Zn4InScO7 (P63/mmc); SevenNet-l3i5 (machine-learned potential); average volume per atom: 12.9 Å3/atom
PaN (protactinium nitride) (P6₃/mmc); MACE-MPA-0 (machine-learned potential); average volume per atom: 15.5 Å3/atom
ordered Ba₀.₅Sr₀.₅HfO₃ (P4/mmm); DFT (r2SCAN); average volume per atom: 14.1 Å3/atom
NbWAl₁₀ (R3̄), -2% uniaxial deformation along [0001]; DFT (r2SCAN); average volume per atom: 15.3 Å3/atom
Y₄AsO₄Cl (P2/m), -1% uniaxial deformation along [010]; DFT (LDA); average volume per atom: 16.2 Å3/atom
CoAl (cobalt aluminide) (P2₁3); DFT (r2SCAN); average volume per atom: 11.8 Å3/atom
Ag₃BiS₃ (R3c); DFT (PBE); average volume per atom: 23.7 Å3/atom
YScInN3 (Imm2); optB88-vdW; average volume per atom: 13.2 Å3/atom
TiNbO₄ (I4̄m2), -0.8% uniaxial deformation along [110]; MACE-MPA-0 (machine-learned potential); average volume per atom: 12.5 Å3/atom
Mo4Re (C2/m), +0.5% biaxial strain in the (001) plane; PET-OMat-S (machine-learned potential); average volume per atom: 15.7 Å3/atom
zinc-blende indium nitride, -2% (001) biaxial strain; PET-OMat-S (machine-learned potential); average volume per atom: 15.8 Å3/atom; vs experimental value: unstrained InN (P63mc): volume = 15.39 Å³/atom (diffraction)
YLuAl₂O₆ (P3̄m1); DFT (PBE); average volume per atom: 11.6 Å3/atom